{"compound": "wolframite-type MnMoO₄", "space_group": "P2/c, monoclinic", "method": "HSE06+D3", "remark": "D3 may have made this false", "static dielectric constant κ": 16, "expt.": "MnMoO4 (C2/m): static permittivity 9.32 (polycrystal, 97% dense, microwave dielectric measurement)"}
{"compound": "MgO", "method": "HSEsol", "static dielectric constant κ": 10, "expt.": "static permittivity 9.65 (periclase, at 1 MHz)"}
{"compound": "TmFeO₃", "space_group": "Pnma, orthorhombic", "method": "RPBE", "static dielectric constant κ": 55}
{"compound": "BaEr2ZnO5", "space_group": "Pnma", "method": "r²SCAN+rVV10", "static dielectric constant κ": 17, "expt.": "static permittivity 16.3 (ceramic, at 9.9 GHz)"}
{"compound": "CsCl-type CsI", "space_group": "Pm-3m", "method": "PBE", "static dielectric constant κ": 9, "expt.": "static permittivity 6.59"}
{"compound": "Ruddlesden-Popper Sr₂TiO₄", "space_group": "I4/mmm, tetragonal", "method": "r²SCAN+rVV10", "static dielectric constant κ": 50, "expt.": "static permittivity 37 (ceramic, microwave frequency)"}
{"compound": "BaNd2CuO5", "space_group": "P4/mbm", "method": "LDA", "static dielectric constant κ": 21, "expt.": "static permittivity 17.6 (ceramic, microwave frequency)"}
{"compound": "LiI", "space_group": "Fm-3m", "method": "PBE+D3", "static dielectric constant κ": 14, "expt.": "static permittivity 16.85"}
{"compound": "scheelite SrWO₄", "method": "HSE06", "static dielectric constant κ": 9, "expt.": "static permittivity 7.9 (ceramic, microwave frequency)"}
{"compound": "Ba3MgTa2O9", "space_group": "P-3m1", "method": "LDA", "static dielectric constant κ": 28, "expt.": "static permittivity 25 (ceramic, at 10 GHz)"}
{"compound": "CoGa2O4", "space_group": "Imma", "method": "PBEsol+U", "remark": "on the crystal relaxed again in that, with a U of 3.32 eV on Co", "static dielectric constant κ": 11, "expt.": "CoGa2O4 (spinel, Fd-3m): static permittivity 9.2 (single crystal, 0.2-9.2 GHz)"}
{"compound": "Ca2ZnSi2O7", "space_group": "P-421m", "method": "PBEsol", "static dielectric constant κ": 12, "expt.": "static permittivity 11 (polycrystal, microwave measurement)"}
{"compound": "baryte (BaSO₄)", "method": "r²SCANh", "static dielectric constant κ": 11, "expt.": "static permittivity 7.62 (principal axis I)"}
{"compound": "columbite MnNb₂O₆", "method": "HSE06", "static dielectric constant κ": 23, "expt.": "static permittivity 20.9 (ceramic, at 6.8 GHz)"}
{"compound": "BeAlSiO4(OH)", "space_group": "P21/c", "method": "PBE", "static dielectric constant κ": 7, "expt.": "static permittivity 6.64 (a mean over directions, by parallel-plate capacitance, on a single crystal)"}
{"compound": "eulytine (Bi₄Si₃O₁₂)", "method": "r²SCAN0", "static dielectric constant κ": 14, "expt.": "static permittivity 13.7 (single crystal, dielectric measurement versus frequency)"}
{"compound": "beta-CdP₂", "method": "PBE", "static dielectric constant κ": 12}
{"compound": "BaTi₅O₁₁", "space_group": "P2₁/c, monoclinic", "method": "RPBE", "static dielectric constant κ": 76, "expt.": "static permittivity 41 (ceramic, at 10 GHz, hot pressed)"}
{"compound": "zinc blende CuCl", "space_group": "F4̄3m, cubic", "method": "HSE06+D3", "static dielectric constant κ": 6, "expt.": "static permittivity 7.9 (300 K)"}
{"compound": "monazite LaPO₄", "method": "r2SCAN", "static dielectric constant κ": 12, "expt.": "static permittivity 10.4 (polycrystal, microwave resonance)"}
{"compound": "gahnite (ZnAl₂O₄)", "method": "PBEsol", "static dielectric constant κ": 9, "expt.": "static permittivity 8.71 (spinel, microwave frequency, transparent SPS ceramic)"}
{"compound": "Ag₆Mo₁₀O₃₃", "space_group": "P1̄, triclinic", "method": "PBE+U", "remark": "it relaxed far from the starting structure", "static dielectric constant κ": 17, "expt.": "static permittivity 14 (ceramic, microwave frequency, sintered at 500 °C)"}
{"compound": "tetragonal KN₃", "space_group": "I4/mcm, tetragonal", "method": "HSE06+D3", "static dielectric constant κ": 5, "expt.": "static permittivity 6.9"}
{"compound": "triclinic Ag₂Mo₂O₇", "method": "HSE06", "remark": "it relaxed far from the starting structure", "static dielectric constant κ": 14, "expt.": "static permittivity 13.3 (ceramic, microwave frequency, sintered at 460 °C)"}
{"compound": "ZrSe3", "space_group": "P21/m", "method": "r²SCAN+D4", "static dielectric constant κ": 12}
{"compound": "rock salt SrS", "method": "HSEsol", "static dielectric constant κ": 10, "expt.": "static permittivity 9.4"}
{"compound": "rock salt CsF", "method": "HSEsol", "static dielectric constant κ": 9, "expt.": "static permittivity 7.77 (NaCl structure, 200 K)"}
{"compound": "trigonal LiNbO₃", "method": "PBE0", "static dielectric constant κ": 34, "expt.": "static permittivity 28 (single crystal, along polar axis)"}
{"compound": "rock salt EuTe", "method": "HSE06+D3", "static dielectric constant κ": 12, "expt.": "static permittivity 8.23"}
{"compound": "BaTm₂ZnO₅", "space_group": "Pnma, orthorhombic", "method": "r²SCANh", "static dielectric constant κ": 18, "expt.": "static permittivity 16.1 (at 9.9 GHz)"}
{"compound": "tetragonal BaMoO₄", "method": "r²SCAN+D4", "static dielectric constant κ": 9, "expt.": "static permittivity 9.3 (ceramic, microwave frequency)"}
{"compound": "scheelite-type BaWO₄", "method": "HSEsol", "static dielectric constant κ": 9, "expt.": "static permittivity 8.1 (scheelite, ceramic, at microwave frequency)"}